intermetallic Co5Ir [Cmmm] by DFT (r2SCAN) => Co spin moment magnitude (with SOC) 2.03 μB, Ir spin moment magnitude (with SOC) 0.79 μB, net spin moment μS from a spin-orbit calculation 10.44 μB per formula unit
intermetallic Ca3Rh2Au [P4/mmm] by DFT (r2SCAN) => Rh 4d projected DOS at the Fermi level (states/eV per Rh atom) 0.45, Au 5d projected DOS at the Fermi level (states/eV per Au atom) 0.037, Ca 3d projected DOS at the Fermi level (states/eV per Ca atom) 0.19
Ti6AsN4 [Cmcm] by DFT (r2SCAN) => V/N 11.2 A^3/atom
Ca15NiIr4O24 (calcium nickel iridium oxide) [P2] by r²SCAN+U => volume scaling exponent of the magnetic moment 0.16, bulk modulus 120 GPa
VAlB [Cmcm] by DFT (r2SCAN) => nearest-neighbour spacing d(B–B) 1.75 angstrom, minimum V–B interatomic distance 2.24 angstrom, minimum Al–B interatomic distance 2.27 angstrom
Cu2GeS3 [Imm2] by hybrid DFT (HSE06) => computed band gap 0.65 eV [experimental value: Cu2GeS3 (Cc): band gap = 1.65 eV (powder, 295 K, quantum-efficiency edge)]
Mg2NbVO6 (magnesium niobium vanadium oxide) [R3] by r²SCAN+U => rigidity modulus 78.4 GPa, Young's modulus E 206 GPa, negative ratio of transverse to axial strain 0.31, density 4.53 g/cc, bulk modulus 184 GPa, universal anisotropy 0.34
NaBiCd2F8 (sodium bismuth cadmium fluoride) [I4/mmm] by hybrid DFT (HSE06) => computed band gap 5.62 eV
Li2PbPdCl8 (lithium lead palladium chloride) [P-1] by r²SCAN+rVV10 => electron effective mass in a direction tilted 7 degrees from the c axis 0.48 m₀, conduction-band effective mass at 26° from the a axis 2.0 m₀, electron effective mass at 22° from [1−10] 4.9 m₀
intermetallic CrMnRhGa [F-43m] by DFT (r2SCAN) => DOS at EF 0.37 per eV per atom
Ba7Ru4O15Br2 [R-3m] by DFT (r2SCAN) => plasma frequency ωp 1.18 eV, Fermi-surface rms average of vF 3.55 ×10⁵ m/s, λ × ρ0 126 ×10⁻¹⁶ Ω m², plasma frequency along the direction where it is lowest 0.00 eV, Drude plasma energy (maximum over directions) 1.44 eV, ρλ product along the best axis 84.3 ×10⁻¹⁶ Ω m²
Mn2FeAlO6 (manganese iron aluminum oxide) [P1] by r²SCAN+U => Mn 3d orbital occupancy per atom 4.9, VBM-referenced center of mass of the occupied Mn 3d partial DOS -4.26 eV, Fe 3d orbital occupancy per atom 5.7, VBM-referenced center of mass of the occupied Fe 3d partial DOS -6.79 eV, Al 3p orbital occupancy per atom 0.6, VBM-referenced center of mass of the occupied Al 3p partial DOS -5.51 eV